With GFN1-xTB (tight binding), we obtain for monoclinic AlGa2InP4 (space group Pm, No. 6) (+1% [001] uniaxial strain) a volume of 23.0 Å³ per atom.

Calculations on hexagonal AuK5As2 (space group P63/mmc, No. 194) (biaxially strained by -0.8% in the (10-10) plane) with PBEsol yield a volume of 33.3 Å³ per atom. Experimentally, unstrained AuK5As2 (P63/mmc) has a volume of 34.15 Å³/atom (diffraction).

With GFN1-xTB (tight binding), we obtain for monoclinic Si5GeN8 (space group Pm, No. 6) (+1.5% [100] uniaxial strain) a volume of 11.6 Å³ per atom.

With PET-OMAD-S (machine-learned potential), we obtain for Mg3HgO4 (space group Cmmm) (-1.5% biaxial strain in the (100) plane) a volume of 10.6 Å³ per atom.

With LDA, we obtain for Al3B5N8 (space group P3m1) a volume of 9.8 Å³ per atom.

Calculations on orthorhombic Ga4NiY (space group Cmcm, No. 63) with PBE yield a volume of 17.3 Å³ per atom.

With PET-MAD-S 1.6+D3(BJ) (machine-learned potential), we obtain for hexagonal GaBNAs (space group P-6m2, No. 187) a volume of 16.1 Å³ per atom.

With MACE-MPA-0+D3(BJ) (machine-learned potential), we obtain for trigonal Al2PAs (space group P3m1, No. 156) (biaxially strained by -0.75% in the (0001) plane) a volume of 21.2 Å³ per atom.

Calculations on cubic Ir4V4La3 (space group I-43m, No. 217) with PBE yield a volume of 21.0 Å³ per atom.

Calculations on trigonal Hg3SeTe2 (space group P3m1, No. 156) (-2.4% [0001] uniaxial strain) with Stillinger-Weber (force field) yield a volume of 31.5 Å³ per atom.

Calculations on SnGe2N4 (space group R3m) (+1.6% biaxial strain in the (0001) plane) with PBE yield a volume of 11.7 Å³ per atom.

With PBE, we obtain for orthorhombic WV2NbSi8 (space group Pmmm, No. 47) (at 4 GPa) a volume of 13.3 Å³ per atom.

Calculations on hexagonal ReNbB4 (space group P-6m2, No. 187) with LDA yield a volume of 9.1 Å³ per atom.

With PBEsol, we obtain for CuAu-ordered Ga2PAs a volume of 21.3 Å³ per atom.

With MACE-MPA-0 (machine-learned potential), we obtain for tetragonal Ga2NaKTe4 (space group I422, No. 97) (+2% [110] uniaxial strain) a volume of 32.1 Å³ per atom.

With PET-OMAD-S+D3(BJ) (machine-learned potential), we obtain for alpha-quartz SiO2 a volume of 12.3 Å³ per atom. When it is measured, the volume is 12.56 Å³/atom (diffraction).

With PET-OMat-S (machine-learned potential), we obtain for GeBiSbTe4 (space group I-4m2) a volume of 33.2 Å³ per atom.

Calculations on hexagonal Ni3Pd3GeSi2 (space group P-6, No. 174) (biaxially strained by -3% in the (0001) plane) with PBEsol yield a volume of 12.4 Å³ per atom.

With MACE-MPA-0 (machine-learned potential), we obtain for cubic SnOS (space group P213, No. 198) a volume of 16.0 Å³ per atom.

With PBE, we obtain for cubic Rh2CuP2I2 (space group F-43m, No. 216) a volume of 22.6 Å³ per atom.

With PBEsol, we obtain for SrCaZr2O6 (space group P4/mmm) a volume of 14.0 Å³ per atom.

With MACE-MPA-0 (machine-learned potential), we obtain for trigonal Cd2MgO3 (space group P3m1, No. 156) a volume of 15.4 Å³ per atom.

With PBE, we obtain for tetragonal SrBaF4 (space group P4/mmm, No. 123) a volume of 18.5 Å³ per atom.

Calculations on hexagonal AlGaSc2O6 (space group P-6m2, No. 187) (biaxially strained by +1.5% in the (10-10) plane) with MACE-MPA-0 (machine-learned potential) yield a volume of 11.2 Å³ per atom.